DFT results

Within LDA, niobium tetrabromide (space group C2/m) (biaxially strained by +1.5% in the (100) plane) is found to have a volume of 26 Å³/atom. Experiment gives unstrained NbBr4 (C2/m) a volume of 28.93 Å³/atom (298 K, diffraction). Within PBE, NaCl-type sodium hydride is found to have a theoretical smallest direct gap of 4.628 eV. Within PET-MAD-S 1.6 (machine-learned potential), Ba3SrNb2O9 (space group P-3m1) (biaxially strained by +3% in the (0001) plane) is found to have a volume of 16 Å³/atom. As measured, unstrained Ba3SrNb2O9 (P63/mmc) has a volume of 16.33 Å³/atom (diffraction). InGa2BP4 (space group P3m1) (ordered, space group P3m1, 10% unlike pairs) was studied in PBE, where its density equals 4.078 g/cm³, its mean distance to the nearest neighbour equals 2.272 Å, its lattice constant a equals 3.789 Å and its lattice constant c equals 25.48 Å.